{"compound": "tetragonal ZnK2Cl2Br2", "space_group": "I4/mmm, tetragonal", "system": "keeping the K2CdCl2Br2 lattice", "method": "TASK", "computed Eg [eV]": 4.46}
{"compound": "rhombohedral zinc metatitanate", "space_group": "R-3, rhombohedral", "system": "R-3-type order, 38% pairs of dissimilar atoms", "method": "DFT-HSE06", "computed Eg [eV]": 4.09, "measured": "ZnTiO3 (phase not stated): band gap = 3.8 eV (approximate value, photocatalyst powder)"}
{"compound": "spinel nickel orthogermanate", "method": "DD-r2SCANH", "computed Eg [eV]": 3.78}
{"compound": "MnTe2", "space_group": "Pnnm", "method": "PBEsol+DMFT", "computed Eg [eV]": 0.00}
{"compound": "tetragonal magnesium molybdate", "space_group": "P4/nbm, tetragonal", "method": "DFT-PBEsol", "computed Eg [eV]": 2.00, "measured": "MgMoO4 (C2/m): optical gap = 4.97 eV (the energy at which the edge's Urbach tails converge, from 100 to 500 K, by optical absorption, on a single crystal)"}
{"compound": "hexagonal Ni5Lu", "space_group": "P6/mmm, hexagonal", "system": "uniaxially strained by +2% along [0001]", "method": "DFT-HSE06", "computed Eg [eV]": 0.00}
{"compound": "rhombohedral Zn6S5Se", "space_group": "R3m, rhombohedral", "method": "DFT-HSE06", "computed Eg [eV]": 2.77}
{"compound": "rhombohedral Y5N", "space_group": "R-3m, rhombohedral", "system": "-2.25% axial strain along [1-100] at fixed cross-section", "method": "DFT-HSE06", "computed Eg [eV]": 0.00}